Formula	Space group	System	Functional	Remark	Result	expt.
Sb2S3	R-3m	under +1.5% of biaxial strain in the (0001) plane	PBE+D3	-	theoretical HOMO-LUMO gap 0.160 eV	-
MoSi2-type Ti2Zn	-	-	DFT (PBEsol)	-	unit-cell parameter a 2.963 angstrom; unit-cell edge length c 10.70 angstrom	a = 3.04, c = 10.7 Å (MoSi2 type)
Hf3ZrS5Se3	Pm	2D form, 1 layer	PBE+D3(BJ)	-	formation energy from the elements -1.46 eV/atom	-
InVSe4	Pmn21	-	DFT (LDA)	doubtful: it includes the strain energy of another functional's geometry	formation energy from the elements -0.43 eV/atom	-
beta-GaN (110)	-	6.4 Å film	PBEsol+D3(BJ)	-	VBM depth below vacuum 5.89 eV	GaN (P63mc): ionisation energy = 7.5 eV (p-type; sum of electron affinity and band gap)
Li2TaNbO6	R3	neutral vacant Nb site, 40-atom cell	DFT (PBEsol)	-	net spin magnetization integrated over the cell 4.999 μB; max. atomic spin moment m_s 0.823 μB	-
MoP	P-6m2	-	DFT (LDA)	-	atomic volume 14.0 Å^3/atom	volume = 14.35 Å³/atom (diffraction)
AgIn	-	(100) film, about 7 Å thick (on the ordered crystal's own axes), with Bi for the outermost In	rev-vdW-DF2	doubtful: this method may have relaxed the cell to another structure than the given one	vacuum work function 4.53 eV	-
TaNbAsP (100)	Imm2	5.0 Å film	PET-OMat-S (machine-learned potential)	-	E_surf 2.32 J/m²	-
NaSnBi2	P4/mmm	-	WC	-	N(E) within ~0.4 eV of E_F 0.479 states/eV per atom	-
La3YO6	Cm	neutral La vacancy (site 2 of 3), 30-atom cell, from the pure elements	DFT (LDA)	-	defect formation energy 12.99 eV	-
Ag3Sn	Pmmn	-	revPBE	-	theoretical band gap 0.00 eV	band gap = 0 eV (a metal, no gap)